Calculated properties

Q: What does r2SCAN+rVV10 give for Ba2IrNiO6 in #225 (biaxially strained by +3% in the (001) plane)?
A: The volume is 13.3 Å³ per atom.

Q: What does DFT (r2SCAN) give for CoNi3Pd2 in #156?
A: The volume is 12.3 Å³ per atom.

Task: estimate the DFT-PBEsol result for SiC in P3m1 (+1.5% uniaxial strain along [11-20]).
Answer: volume 10.4 Å³ per atom
Experimentally, unstrained SiC (R3m) has a volume of 10.36 Å³/atom (diffraction).

Task: estimate the PET-OMat-S (machine-learned potential) result for SrPb2Bi in #123 (biaxially strained by -0.8% in the (110) plane).
Answer: volume 32.5 Å³ per atom

Task: estimate the DFT-PBEsol result for Ti2TaW5 in #12 (biaxially strained by +3% in the (001) plane).
Answer: density of states within about 0.2 eV of the Fermi level 0.845 states/eV per atom, energy relative to the unstrained cell 25.51 meV/atom and mean in-plane stress, positive in tension 9.098 GPa

Task: estimate the PET-MAD-S 1.6 (machine-learned potential) result for ordered Mg0.5Cd0.25Zn0.25S in #160.
Answer: lowest optical phonon at the zone centre (negative if imaginary) 66.47 cm⁻¹

Task: estimate the LAK result for Li3HF2 in P-3m1 (remark: doubtful: it includes the strain energy of another functional's geometry).
Answer: formation energy -2.36 eV per atom

Q: What does revTPSS give for MgSO4 in #82?
A: The theoretical smallest direct gap is 5.992 eV.

Task: estimate the DFT-PBEsol result for Mg2Cu3As in #166.
Answer: lowest optical phonon at the zone centre (negative if imaginary) 85.10 cm⁻¹

Q: What does r2SCAN+D3(BJ) give for ordered In0.5Ga0.5S0.25Te0.5Se0.25 in #6?
A: The volume is 29.4 Å³ per atom.

Q: What does DFT (r2SCAN) give for ordered In0.4Ga0.4Al0.2P in #160?
A: The formation energy is -0.47 eV per atom.

Task: estimate the DFT-PBEsol result for CaMg2Sb2 in #164 (biaxially strained by +1% in the (0001) plane).
Answer: mean electron effective mass 0.29 electron masses